WC run on cubic PtRu (space group Pm-3m) finished: atomic volume = 14.7 Å^3/atom
HSE06 hybrid DFT run on orthorhombic SSeSi (space group I2_12_12_1) (remark: doubtful: it includes the strain energy of another functional's geometry) finished: energy relative to the composition-weighted average of SiS2 and SiSe2 in their I-42d forms = 7.055 meV/atom
r2SCAN meta-GGA run on MgCd3S2Se2 (space group R3m), at 4.5 GPa (remark: without LO-TO splitting) finished: highest-frequency Γ mode without LO–TO splitting = 343 cm-1
r2SCAN meta-GGA run on Ti2Sn (space group P63/mmc), at 12 GPa (remark: doubtful: the average over energy may be far from the value at the Fermi level itself, and can even change the other way) finished: mean density of states in a window of roughly ±0.2 eV centred on E_F = 0.398 states/eV per atom
r2SCAN+SOC run on TiAl3-type Ni3Ta, ε_biax = -1.2% in the (100) plane finished: atomic volume = 11.9 Å^3/atom; vs experiment: unstrained Ni3Ta (I4/mmm): volume 12.26 Å³/atom (diffraction)
GFN1-xTB (tight binding) run on orthorhombic Al3As5GaTl (space group Imm2) (remark: without LO-TO splitting) finished: highest-frequency Γ mode without LO–TO splitting = 339 cm-1
r2SCAN-L run on LaLuIr4B4N2 (space group Cmmm) finished: mean density of states in a window of roughly ±0.4 eV centred on E_F = 0.182 states/eV per atom
DFT-LDA run on chalcopyrite ZGP (space group I-42d), ε_biax = +2.4% in the (001) plane finished: calculated minimum vertical band gap = 1.004 eV; vs experiment: unstrained ZnGeP2 (I-42d): smallest direct gap 2.39 eV (300 K, reflectance spectra)
r2SCAN meta-GGA run on rhombohedral Mn3SiTa2 (space group R-3m) finished: min. optical phonon freq. at Γ (imag. as negative) = 148.7 cm-1
r2SCAN meta-GGA run on trigonal Mo2O8W (space group P-3m1), ε_biax = +1.5% in the (0001) plane finished: mean density of states in a window of roughly ±0.4 eV centred on E_F = 0.286 states/eV per atom
EAM (force field) run on tetragonal Mo3W (space group P4/nmm) finished: atomic volume = 15.8 Å^3/atom
PET-MAD-S 1.6 (machine-learned potential) run on orthorhombic P5Ta3 (space group Cmcm) finished: min. optical phonon freq. at Γ (imag. as negative) = 37.73 cm-1